Ca2VN3 [C2/c] (+1.5% biaxial strain in the (001) plane) was studied in GGA-PBEsol, where its longest distance from V to its first shell of neighbours equals 1.863 Å and its strain normal to the (001) plane equals -0.878 %.

Within GGA-PBE, MnBr2 [C2/m, #12] (at 1 GPa) is found to have a largest spin moment on one atom of 4.275 μB. Experimentally, MnBr2 (trigonal, P-3m1) at ambient pressure has an ordered moment of 5 μB (for Mn, 1.35 K).

Within LAK, Ga2AlP2As [P3m1, #156] (remark: doubtful: it includes the strain energy of another functional's geometry) is found to have a formation energy of -0.58 eV/atom.

cubic perovskite BaZrO3 (-1.5% biaxial strain in the (001) plane) was studied in GGA-PBE, where its density equals 6.174 g/cm³, its mean distance to the nearest neighbour equals 2.269 Å, its shortest distance from Ba to its first shell of neighbours equals 2.950 Å, its longest distance from Ba to its first shell of neighbours equals 2.986 Å and its strain normal to the (001) plane equals 0.862 %. When unstrained BaZrO3 (cubic, Pm-3m) is measured, the density is 6.26 g/cm³ (theoretical (X-ray) density).

BaSrHf2O6 [P4/mmm, #123] (+0.5% uniaxial strain along [001]) was studied in GGA-PBE (remark: doubtful), where its hole mass (harmonic mean over directions) equals 1.277 m_e.

Mo4S5Te3 [Pm, #6] (+3% uniaxial strain along [010], other dimensions held) was studied in HSE06@PBE, where its computed band gap equals 0.66 eV.

LiC [Immm, #71] (-2% biaxial strain in the (001) plane) was studied in HSE06@PBE, where its computed smallest direct gap equals 4.485 eV.

Within GGA-PBEsol, K2TiCl6 [P2_1/c, #14] (on the lattice of K2SnCl6) (remark: doubtful) is found to have a hole mass (harmonic mean over directions) of 4.533 m_e.

Within PET-OMAD-S (machine-learned potential), GePb4C [P3m1, #156] is found to have a formation energy of 0.57 eV/atom.

TaNbSb2 [Imm2, #44] was studied in GGA-PBE, where its formation energy equals -0.05 eV/atom.

In3GaTe4 [I422, #97] (+2.25% biaxial strain in the (001) plane) was studied in GGA-PBEsol, where its energy relative to the unstrained cell equals 4.426 meV/atom and its mean in-plane stress, positive in tension equals 1.056 GPa.

ilmenite LiNbO3 was studied in r²SCAN (remark: without LO-TO splitting), where its highest zone-center phonon equals 790 cm-1. Experimentally, it has a highest zone-centre phonon of 738 cm⁻¹ (powder, Raman scattering).

ferroelectric LiTaO3 [R3c] (+2.4% biaxial strain in the (11-20) plane) was studied in GGA-PBEsol, where its lattice constant a equals 5.220 Å, its lattice constant c equals 14.11 Å, its density equals 7.197 g/cm³, its mean distance to the nearest neighbour equals 1.946 Å, its shortest distance from Li to its first shell of neighbours equals 2.054 Å and its longest distance from Li to its first shell of neighbours equals 2.318 Å. Experiment gives unstrained LiTaO3 (rhombohedral, R3c) a = 5.159, c = 13.76 Å. Experiment gives unstrained LiTaO3 (trigonal (3m), R3c) a density of 7.46 g/cm³ (single crystal).

Within SevenNet-l3i5+D3(BJ) (machine-learned potential), Ba2AlTaO6 [P4/mmm, #123] (remark: without LO-TO splitting) is found to have a highest zone-center phonon of 687 cm-1.

IrPt3Al6 [P3m1] was studied in GGA-PBE, where its density of states within about 0.2 eV of the Fermi level equals 0.256 states/eV per atom.

Within GGA-PBEsol, Au2AgSn3 [P-3m1, #164] is found to have a lowest optical phonon at the zone centre (negative if imaginary) of 28.59 cm⁻¹.